First-principles data

cadmium metaarsenate (P-31m), lattice fixed to that of MnAs2O6 / PET-OMat-S (machine-learned potential) (remark: without LO-TO splitting) / highest-frequency Γ mode without LO–TO splitting 741 cm^-1
PdNi (P-3m1), -3% equibiaxial strain in (0001) / revPBE / near-Fermi-level density of states (DOS, window half-width ≈ 0.2 eV) 1.761 states/eV per atom / avg. Fermi velocity vF 2.413 10⁵ m/s / electron spin polarization in an energy window around EF -70.34 % / largest local magnetic moment (spin contribution) 0.830 Bohr magnetons
ordered In0.25Ga0.5Al0.25P (Pm) / GFN1-xTB (tight binding) / V/N 22.9 Å3/atom
delta-AuSn (P63/mmc), uniaxial strain ε = +1% along [1-100] / MS2 / near-Fermi-level density of states (DOS, window half-width ≈ 0.2 eV) 0.328 states/eV per atom / avg. Fermi velocity vF 11.32 10⁵ m/s
GaAlSb2 (Cm), +4.5% shear strain between [100] and [010] / DFT-PBE / average nearest-neighbour interatomic distance 2.681 angstrom / minimum first-shell coordination distance d_min of Al 2.680 angstrom / d_max from Al to its first coordination shell 2.701 angstrom
Sc2YN3 (C2/m) / PET-OMAD-S (machine-learned potential) / E_form -1.98 eV/atom
NaCl-type silver iodide / DFT-r2SCAN / V/N 28.9 Å3/atom [lab value: AgI (P6mm): volume 34.45 Å³/atom (diffraction)]
Pb3ZrSn2O9 (P4/mmm) / DFT-r2SCAN / effective mass of electrons 0.36 m_0
TiVO4 (Pnc2), -3.6% biaxial strain in the (100) plane / LDA+U / theoretical Eg 0.83 eV
Na6MnO4 (P63mc) / DFT-PBEsol / magnetic moment per atom 0.45 Bohr magnetons per atom
Hf2Ta5C7 (I4/mmm) / DFT-PBE / V/N 11.6 Å3/atom
delafossite ScCuO2 (R-3m) / PBEsol+D3(BJ)-ATM (remark: doubtful) / mh* (harmonic average over directions) 0.856 m_0
Cu2CoSn (Fm-3m), at 2 GPa / DFT-PBEsol / near-Fermi-level density of states (DOS, window half-width ≈ 0.2 eV) 0.771 states/eV per atom / avg. Fermi velocity vF 3.974 10⁵ m/s / electron spin polarization in an energy window around EF -39.38 % / largest local magnetic moment (spin contribution) 0.759 Bohr magnetons
Li2AgSb (Cmcm), +1.6% equibiaxial strain in (001) / DFT-PBE / min. optical phonon freq. at Γ (imag. as negative) 22.51 cm^-1
Li3In (Fm-3m), lattice fixed to that of Li3Hg / DFT-PBEsol / min. optical phonon freq. at Γ (imag. as negative) 222.0 cm^-1
ScGaN2 (P3m1), at 5 GPa / DFT-PBEsol / elastic constant C13 141.3 GPa / elastic constant C33 197.3 GPa / elastic constant C44 53.69 GPa / isotropic Poisson ratio (VRH) 0.356 / aggregate compressional wave velocity VP 7.234 km s⁻¹ / transverse acoustic velocity vT in polycrystalline form 3.421 km s⁻¹
ordered Ta0.5Nb0.5As0.5P0.5 (Imm2), biaxially strained by +2.4% in the (001) plane, cell otherwise fixed / DFT-PBE (remark: doubtful) / avg. Fermi velocity vF 3.090 10⁵ m/s
AgCu2Sb (F-43m), at 4 GPa / DFT-r2SCAN / near-Fermi-level density of states (DOS, window half-width ≈ 0.2 eV) 0.279 states/eV per atom / avg. Fermi velocity vF 6.483 10⁵ m/s
CsAuAgCl3 (Ama2) / DFT-r2SCAN (remark: doubtful) / mh* (harmonic average over directions) 2.866 m_0
AgCd2CCl (Imma), Cm ordered phase / DFT-PBE / energy relative to the P4mm ordering -6.087 meV per atom
scandium aluminate (R32) / DFT (LDA) (remark: doubtful) / mh* (harmonic average over directions) 1.764 m_0
Sn2GeTe3 (P-3m1), -1.2% uniaxial strain along [1-100] / DFT (LDA) / V/N 28.2 Å3/atom
CoAg (P63/mmc), lattice fixed to that of CoPd / DFT-PBE / near-Fermi-level density of states (DOS, window half-width ≈ 0.2 eV) 1.063 states/eV per atom / avg. Fermi velocity vF 3.129 10⁵ m/s / electron spin polarization in an energy window around EF -72.81 % / largest local magnetic moment (spin contribution) 1.698 Bohr magnetons
alpha-PbO2-type titanium dioxide, under uniaxial strain of +1% in the [001] direction, other dimensions fixed / GFN1-xTB (tight binding) / energy relative to the unstrained structure 0.831 meV per atom / axial stress under uniaxial loading (tensile positive) 2.847 GPa
magnesium orthostannate (Pbam) / DFT-PBEsol / mass density 4.919 g/cc / average nearest-neighbour interatomic distance 2.035 angstrom / a-axis lattice constant 5.168 angstrom / cell length b 9.826 angstrom / unit-cell parameter c 3.076 angstrom / average Mg-site bond length (6 nearest neighbors) 2.143 angstrom [lab value: Mg2SnO4 (spinel, Fd-3m): density 4.864 g/cm³ (X-ray density)]
ordered In0.25Al0.75P0.5As0.5 (Pm), +1.6% equibiaxial strain in (001) / PBE+D3(BJ) / V/N 23.4 Å3/atom
PbBi6Te10 (R-3m), -2.25% equibiaxial strain in (0001) / PBE+D3(BJ) / theoretical lowest direct bandgap 0.423 eV
Zr4Nb2N3 (C2/m) / MACE-MPA-0 (machine-learned potential) / V/N 15.2 Å3/atom
SnBrI, atomically thin sheet / DFT-r2SCAN (remark: doubtful) / IP 6.55 eV
rock-salt AlAs (Fm-3m) / LAK / near-Fermi-level density of states (DOS, window half-width ≈ 0.2 eV) 0.357 states/eV per atom / avg. Fermi velocity vF 7.338 10⁵ m/s / total energy per atom referenced to the wurtzite (B4) structure 502.9 meV per atom
SrMoN2 (P4/nmm), at 20 GPa / DFT (LDA) / near-Fermi-level density of states (DOS, window half-width ≈ 0.2 eV) 0.765 states/eV per atom / electron spin polarization in an energy window around EF 6.14 % / largest local magnetic moment (spin contribution) 0.308 Bohr magnetons
TiGe2O6 (C2), under uniaxial strain of +3% in the [001] direction, other dimensions fixed / DFT-PBEsol (remark: doubtful) / mh* (harmonic average over directions) 4.375 m_0